First-principles data

formula, space group, case, theory, result, measured
VFeSb, F-43m, +1.5% uniaxial strain along [001], WC, calculated smallest direct gap 0.926 eV, -
ZrPt2S3Se3, #156, -, HSE06+D3(BJ), calculated smallest direct gap 1.204 eV, -
2H-WS2, #194, "+3% [11-20] uniaxial strain, lateral dimensions fixed", LC-ωPBE, calculated smallest direct gap 5.751 eV, "unstrained WS2 (P63/mmc): smallest direct gap 2.0 eV (300 K, A exciton transition energy, exciton binding not added)"
cubic GaN, -, "(110) biaxial strain, ε = +2.4%", DFT-LDA, calculated smallest direct gap 1.643 eV, "unstrained GaN (zincblende, F-43m): band gap 3.3 eV (0 K, direct)"
In3GaTe4, Cmcm, -, HISS, calculated smallest direct gap 0.561 eV; hole effective mass (harmonic mean over directions) 0.344 mₑ, -
zircon-type LuPO4, I41/amd, at 6 GPa, HSE, calculated smallest direct gap 8.322 eV, LuPO4 (I41/amd) at ambient pressure: band gap 8.27 eV (approximate value)
antiperovskite Mg3NSb, -, at 5 GPa, DD-r2SCANH, calculated smallest direct gap 1.657 eV, "Mg3NSb (Pm-3m): smallest direct gap 1.3 eV (film, 295 K, optical absorption onset)"
B2PAs, P-4m2, at 8 GPa, HSE, calculated smallest direct gap 1.971 eV, -
RbMg4Sb3, P4/mmm, at 8 GPa, LC-ωPBE+SOC, calculated smallest direct gap 4.622 eV, -
ordered Cd0.5Zn0.5S, #115, at 0.5 GPa, WC, calculated smallest direct gap 1.291 eV, -
CsK4H5, C2/m, -, GGA-PBEsol, calculated smallest direct gap 2.782 eV, -
NaLiSeO4, #82, -, DFT-LDA, calculated smallest direct gap 4.324 eV, -
CuAlTe2, #6, at 1 GPa, DD-PBE0, calculated smallest direct gap 1.432 eV, CuAlTe2 (I-42d) at ambient pressure: band gap 2.06 eV
NaCdIrH6, #216, at 7.5 GPa, HISS+SOC, calculated smallest direct gap 5.606 eV, -
ZrGeO4, Cmmm, at 6 GPa, HSE, calculated smallest direct gap 3.238 eV, -
CsCuCdSe2, Cmme, -, HSE, calculated smallest direct gap 3.134 eV, -